DFT results

PBE+D3 gives a (100) slab of Ga₂AlP₃ (space group I4̄m2) (5.8 Å thick film) an ionization potential (IP) of 5.4 eV. PBE+D3(BJ) gives a two-dimensional structure of α-tin monoxide (2 ML) an EA of 3.5 eV. In experiments on SnO (P4/nmm), the electron affinity is 3.8 eV (printed film about 4 nm thick, UPS). GGA-PBE gives the (010) surface of Nb2SC (space group Imm2) (6.4 Å film) a surface energy σ of 1.7 J m⁻². PBE+D4 gives a (010) slab of CuGaAsCl (space group Cc) (3.9 Å thick film) an EA of 3.3 eV. MACE-MPA-0 (machine-learned potential) predicts that a neutral carbon vacancy (site 2 of 6) in TiSiC₂ (space group P3m1) (vs. pure elements, 36 atoms/cell) has an E_form of 0.8 eV. GGA-PBE gives B₂NP (space group R3m) a bulk modulus B_0 of 213 GPa. PBE+D3(BJ) gives claudetite (arsenic trioxide) a calculated smallest valence-to-conduction band gap at the same k-point of 3.822 eV. In experiments on it, the band gap is 4.0 eV (monoclinic). LDA gives a two-dimensional structure of As₂Se₃ (arsenic triselenide) (space group P2₁/c) (layer count 1) a conduction-band effective mass of 0.94 mₑ. PBE0@PBE predicts that Bi2Sb4Se6Te3 (space group C2/m) has a calculated band gap E_g of 1.3 eV. PBE+D3(BJ) gives a neutral O interstitial in Si2CGe (space group R3m) (28-atom cell) a DOS within ~0.4 eV of E_F of 0.104 states/eV per atom. GGA-PBEsol predicts that neutral nitrogen on the selenium site in ZnN₂H₄Se (space group P2₁) (32-atom host supercell) has a mean outward relaxation of the nearest neighbours around the defect of -0.110 Å and a max. displacement of host atoms of 0.344 Å. r2SCAN+D3(BJ) predicts that a two-dimensional structure of CdCl₂ (cadmium chloride) (space group R3̄m) (3 ML) has an ionization potential (IP) of 8.3 eV. PW91 gives a (001) slab of rock-salt calcium sulfide (space group Fm3̄m) (8.5 Å thick film) a surface energy σ of 0.4 J m⁻². GGA-PBEsol gives a (001) film of In (about 11 Å thick, with Sn for the outermost In) a work function φ of 4.2 eV. GGA-PBEsol gives a (100) slab of Ni₂GaSb (space group Pmn2₁) (7.3 Å thick film) a mean nearest-neighbour distance of 2.406 Å, a geometric slab thickness excluding atomic radii of 6.589 Å and a closest atom–atom distance of 2.366 Å. GGA-PBE predicts that a (110) slab of LuAuSn (space group F4̄3m) (9.4 Å thick film) has a work function φ of 3.9 eV. GGA-PBE gives a substitutional zinc impurity at the palladium site in Co₂PtPdSi₂ (space group P4̄m2) (1/4 substitution) a DOS within ~0.4 eV of E_F of 0.427 states/eV per atom. PBE+rVV10L gives a (010) slab of YIn₂N₃ (space group Immm) (4.8 Å thick film) an EA of 3.6 eV. GGA-PBEsol predicts that a (110) slab of zinc-blende indium bismuthide (11.9 Å thick film) (remark: doubtful) has a DOS within ~0.2 eV of E_F of 0.040 states/eV per atom. r²SCAN gives a neutral oxygen vacancy (site 2 of 3) in GeSi₃O₈ (space group Cmmm) (vs. pure elements, 24 atoms/cell) (remark: doubtful) an E_form of 6.9 eV. PET-OMat-S (machine-learned potential) predicts that neutral tin on the sulfur site (site 1 of 4) in NbW₂SnS₈ (space group P6̄m2) (vs. pure elements, 36 atoms/cell) (remark: doubtful: it includes the strain energy of another functional's geometry) has an E_form of 2.4 eV. GGA-PBEsol predicts that a substitutional tin impurity at the gallium site in GaAl (space group R3̄m) (1/16 substitution) has a cell length a of 2.901 Å, a length of lattice vector c of 14.16 Å, an average distance from the dopant site to its 12 nearest neighbors of 2.969 Å and a ΔV_atom/V_atom of 1.941 %. GGA-PBEsol predicts that the (0001) surface of Fe2Mn (space group P-3m1) (11.9 Å film) (remark: not the ground state; doubtful) has a DOS within ~0.2 eV of E_F of 1.278 states/eV per atom, a spin polarization ratio near the Fermi energy of -3.35 % and a largest local spin magnetic moment μ_spin of 0.846 Bohr magnetons. HSE06@PBE gives a two-dimensional structure of Sn₄Se₃S₅ (space group Cm) (layer count 1) a calculated band gap E_g of 1.7 eV. When bulk SnS1.25Se0.75 (alloy, P-3m1) is measured, the optical gap is 1.71 eV (300 K, piezoreflectance).